Simulation summary

DFT (PBE) predicts that MoRe3S4Te4 (R3m) has a cell volume per atom of 22.1 Å³ per atom.

AM05 predicts that Hg2Mg2S3Se (#156) has a cell volume per atom of 25.1 Å³ per atom.

PET-OMat-S (machine-learned potential) gives GeSn2N4 (#11) a cell volume per atom of 15.6 Å³ per atom.

rev-vdW-DF2 predicts that zinc-blende GaSb (F-43m) (+1.5% uniaxial strain along [111]) has a cell volume per atom of 30.4 Å³ per atom.

DFT (LDA) predicts that Ag has a cell volume per atom of 16.0 Å³ per atom. Experimentally, it has a volume of 16.87 Å³/atom (diffraction).

PET-OMat-S (machine-learned potential) gives Cd5HgTe6 (#156) a cell volume per atom of 36.5 Å³ per atom.

rev-vdW-DF2 gives VHfSe2S2 (#156) a cell volume per atom of 21.1 Å³ per atom.

SevenNet-0 (machine-learned potential) predicts that HfGe2SiO8 (Pmmm) (+0.5% uniaxial strain along [001]) has a cell volume per atom of 10.1 Å³ per atom.

DFT (PBEsol) gives MgZn7Te8 (Pm) (+0.8% uniaxial strain along [100]) a cell volume per atom of 28.7 Å³ per atom.

r²SCAN+D3(BJ) predicts that HfPtSe4 (C2/m) (-1.6% biaxial strain in the (100) plane) has a cell volume per atom of 23.2 Å³ per atom.

r²SCAN+rVV10 predicts that 2H-WSe2 has a cell volume per atom of 20.8 Å³ per atom. Measurements on WSe2 (P63/mmc) find a volume of 20.15 Å³/atom (diffraction).

DFT (PBE) gives TiAl (#187) (-0.8% biaxial strain in the (11-20) plane) a cell volume per atom of 16.6 Å³ per atom.

rigid-ion Morse (force field) predicts that Sr2ZrTiO6 (Pmm2) (remark: doubtful) has a cell volume per atom of 13.3 Å³ per atom.

SevenNet-0 (machine-learned potential) predicts that ε-FeSi (#198) has a cell volume per atom of 11.0 Å³ per atom.

DFT (r2SCAN) gives BaPd2Sb2 (#123) a cell volume per atom of 25.9 Å³ per atom.

PET-OMAD-S (machine-learned potential) predicts that Ti5CoSb2 (I4/mcm) (-3% biaxial strain in the (100) plane) has a cell volume per atom of 16.1 Å³ per atom.

PET-OMAD-S (machine-learned potential) gives ZnSiN2 (R3m) (-0.75% uniaxial strain along [11-20]) a cell volume per atom of 10.4 Å³ per atom.

DFT (PBEsol) gives Si2CGe (#6) (-2.25% biaxial strain in the (001) plane) a cell volume per atom of 14.4 Å³ per atom.

DFT (LDA) gives wurtzite Si0.5Ge0.5 (+1% uniaxial strain along [1-100]) a cell volume per atom of 20.7 Å³ per atom.

DFT (PBEsol) gives ZrPtGe (F-43m) a cell volume per atom of 19.2 Å³ per atom. Measurements on ZrPtGe (Pnma) find a volume of 16.91 Å³/atom (295 K, diffraction).

GFN1-xTB (tight binding) predicts that InGaAl2P4 (#8) (-4.5% biaxial strain in the (001) plane) has a cell volume per atom of 21.6 Å³ per atom.

DFT (PBEsol) predicts that CsVBr3 (#194) (spins ferromagnetic) has a cell volume per atom of 30.6 Å³ per atom. In the lab, CsVBr3 (P63/mmc) shows a volume of 31.36 Å³/atom (diffraction).

DFT (PBEsol) gives Si a cell volume per atom of 20.0 Å³ per atom. When Si (Fd-3m) is measured, the volume is 20.02 Å³/atom (300 K, diffraction).

DFT (PBEsol) predicts that BaSrTi2O6 (#38) has a cell volume per atom of 12.3 Å³ per atom.